Calculated properties

Formula & Symmetry & Case & Theory & Remark & Result & experiment \\
\hline
FeSi-type OsSi & P213 & - & r2SCAN meta-GGA & - & bulk modulus 225 GPa & - \\
Al1 As1 In1 P1 & R3m, rhombohedral & - & r2SCAN meta-GGA & - & theoretical direct band gap 1.292 eV & - \\
O6 Si2 Sn1 & C222, orthorhombic & -2.4% uniaxial strain along [010] & rigid-ion Morse (force field) & - & strain-induced change in total energy 1.958 meV per atom; stress along the uniaxial loading direction (positive for tension) -1.503 GPa & - \\
Mn1 Ni6 Pt1 & P4/mmm, tetragonal & at 5 GPa & DFT-LDA & - & density of states within about 0.2 eV of the Fermi energy 1.604 states/eV per atom; spin polarisation in the vicinity of the Fermi level -34.96 %; max. atomic spin moment ms 2.938 μ_B & - \\
Al1 Cd1 In1 O4 & R3m, rhombohedral & -0.5% uniaxial strain along [0001] & DFT (PBEsol) & - & lattice parameter a 3.323 Å; unit-cell parameter c 26.80 Å; density 6.185 g/cc; average distance from each atom to its closest neighbor 1.992 Å; minimum first-shell distance around In 2.171 Å; distance from In to its farthest first-shell neighbor 2.207 Å & - \\
AuCdSn2 & P-6m2 & P-6m2 order with 25% unlike pairs & r2SCAN+D3(BJ) & - & density of states within about 0.4 eV of the Fermi energy 0.410 states/eV per atom & - \\
Hf2ZrCN2 & Imm2 & - & DFT (PBE) & - & E_form -1.56 eV/atom & - \\
Ni1 Pd1 S2 & Pmm2, orthorhombic & - & PET-OMat-S (machine-learned potential) & - & frequency of the lowest Γ-point optical mode (negative values denote imaginary frequencies) 51.74 cm-1 & - \\
Mn2 Se4 Zn1 & Fd3̄m, cubic & +0.5% uniaxial strain along [001] & SevenNet-l3i5 (machine-learned potential) & - & strain-induced change in total energy 0.043 meV per atom; stress along the uniaxial loading direction (positive for tension) 0.102 GPa & - \\
TaN & P63/mmc & - & DFT (PBE) & doubtful: it includes the strain energy of another functional's geometry & E_form -0.92 eV/atom & TaN (phase not stated): formation enthalpy = -252.3 kJ/mol (298 K) \\
alpha-germanium selenide & - & - & rev-vdW-DF2 & - & E − E_rocksalt 1.19 meV per atom & - \\
Cu1 O4 Zn3 & Imm2, orthorhombic & - & DFT (PBEsol) & - & E_form -1.16 eV/atom & - \\
Ge2 In1 S5 Sb1 & P3m1, trigonal & - & DFT-LDA & - & atomic volume 20.4 Å3/atom & - \\
Mg1 Se2 Zn1 & P3m1, trigonal & - & PET-OMat-S+D3(BJ) (machine-learned potential) & - & frequency of the lowest Γ-point optical mode (negative values denote imaginary frequencies) 49.22 cm-1 & - \\
Ge1 O4 Zr1 & Cmmm, orthorhombic & +2% uniaxial strain along [010] & DFT (PBEsol) & - & atomic volume 11.3 Å3/atom & unstrained Ge1 O4 Zr1 (I41/a): volume = 10.41 Å³/atom (diffraction) \\
ZrTi7N4 & Cm & -2% biaxial strain in the (001) plane & DFT (PBEsol) & - & lattice parameter a 9.743 Å; lattice parameter b 5.963 Å; unit-cell parameter c 5.074 Å; density 5.437 g/cc; average distance from each atom to its closest neighbor 2.049 Å; minimum first-shell distance around Zr 2.162 Å & - \\
Co1 Ni1 O4 & R3̄m, rhombohedral & -1.5% uniaxial strain along [11-20] & PBE+D3(BJ) & - & average transverse strain 0.398 % & - \\
C1 N1 Nb1 Ta1 & P3m1, trigonal & -1.2% biaxial strain in the (10-10) plane & PET-MAD-S 1.6 (machine-learned potential) & without LO-TO splitting & highest-frequency Γ mode without LO–TO splitting 712 cm-1 & - \\
Mg1 S2 Se2 Zn3 & P3m1, trigonal & -2.25% uniaxial strain along [0001], other dimensions held & HSE06 hybrid DFT & - & theoretical direct band gap 2.709 eV & - \\
alpha-aluminum arsenate & - & - & DFT (PBE) & - & lattice parameter a 5.140 Å; unit-cell parameter c 11.49 Å; density 3.145 g/cc; average distance from each atom to its closest neighbor 1.725 Å; minimum first-shell distance around As 1.714 Å; distance from As to its farthest first-shell neighbor 1.718 Å & a = 5.04, c = 11.24 Å (hexagonal), density = 3.32 g/cm³ (alarsite) \\
F6 Ge1 K1 Na1 & F4̄3m, cubic & - & DFT (PBEsol) & doubtful & hole conductivity effective mass (directional harmonic mean) 4.517 mₑ & - \\
S1 Se1 W1 & - & two-dimensional (2D) nanosheet & HSE03 & doubtful & valence band maximum below the vacuum level 5.35 eV & - \\
GaBAsSb & Pmm2 & - & DFT (PBE) & - & atomic volume 21.1 Å3/atom & - \\
LaYCuS4 & I4mm & - & PET-MAD-S 1.6 (machine-learned potential) & - & E_form -1.74 eV/atom & - \\